Calculated properties

According to DFT (LDA), ZrSi7C8 (P3m1) has a directionally averaged hole effective mass (harmonic mean) of 0.995 m_0.
According to PW91, a two-dimensional (2D) nanosheet of GaTe has a directionally averaged hole effective mass (harmonic mean) of 2.248 m_0.
At the DFT-PBE level, a two-dimensional (2D) nanosheet of BiSbSe3 shows a directionally averaged hole effective mass (harmonic mean) of 0.872 m_0.
At the RPBE level, TiSi2O6 (C2) (+1.5% biaxial strain parallel to (001)) shows a directionally averaged hole effective mass (harmonic mean) of 3.247 m_0, a strain energy of 1.392 meV/atom and a ⟨σ_∥⟩ (tension positive) of 0.993 GPa.
At the DFT-PBEsol level, wurtzite InP (P63mc) shows a directionally averaged hole effective mass (harmonic mean) of 0.142 m_0. When InP (P63mc) is measured, the hole mass is 0.25 m_e (nanostructure, in the basal plane, magneto-photoluminescence up to 29 T).
According to RPBE, rock-salt MgS (Fm-3m) (+1.5% biaxial strain parallel to (111)) has a directionally averaged hole effective mass (harmonic mean) of 0.523 m_0.
According to DFT (LDA), ordered Hf0.5Zr0.5O2 (P21/m) (+1% [100] uniaxial strain, lateral dimensions fixed) (remark: doubtful) has a directionally averaged hole effective mass (harmonic mean) of 1.198 m_0.
According to DFT (LDA), Ga2BP3 (P3m1) has a directionally averaged hole effective mass (harmonic mean) of 0.235 m_0.
At the optB88-vdW level, SrPbTi2O6 (P4/mmm) (remark: doubtful) shows a directionally averaged hole effective mass (harmonic mean) of 1.473 m_0.
At the PBE+D3(BJ) level, ordered In0.25Al0.75N (P3m1) shows a directionally averaged hole effective mass (harmonic mean) of 0.720 m_0.
According to rev-vdW-DF2, ordered Sn0.75Ge0.25O (C2/m) has a directionally averaged hole effective mass (harmonic mean) of 1.513 m_0.
At the DFT-PBE level, Ga7P2As5 (R3m) shows a directionally averaged hole effective mass (harmonic mean) of 0.080 m_0.